In experiments on HfO2 (P21/c), the formation enthalpy is -1145 kJ/mol, or -3.955 eV/atom (298 K, Barin thermochemical tables). With PW91, we obtain for HfO2 in P42/nmc (remark: doubtful: it includes the strain energy of another functional's geometry) an enthalpy of formation of -3.5 eV per atom.
With PET-MAD-S 1.6 (machine-learned potential), we obtain for rhombohedral Pb2SiC2 in No. 160 (remark: doubtful: it relaxed to a cell whose proportions differ from the given one's by over 8%) an enthalpy of formation of 1.4 eV per atom.
Calculations on tetragonal BaFe2HfO6 in No. 123 with revTPSS (remark: doubtful: it includes the strain energy of another functional's geometry) yield an enthalpy of formation of -2.0 eV per atom.
Calculations on HfTi2VS8 in P2/m with LDA (remark: doubtful: it includes the strain energy of another functional's geometry) yield an enthalpy of formation of -1.4 eV per atom.
Calculations on monoclinic Y2HfTiO7 in No. 12 (C2/m order with 100% unlike pairs) with r2SCAN (remark: doubtful: it includes the strain energy of another functional's geometry) yield an enthalpy of formation of -3.7 eV per atom.
With r2SCAN, we obtain for rhombohedral LiNbS3 in No. 161 an enthalpy of formation of -1.1 eV per atom.
With PBEsol, we obtain for Mg3HgSe4 in Pm an enthalpy of formation of -0.9 eV per atom.
Calculations on tetragonal Cu4CdZnSn2S8 in No. 111 with PBEsol yield an enthalpy of formation of -0.5 eV per atom.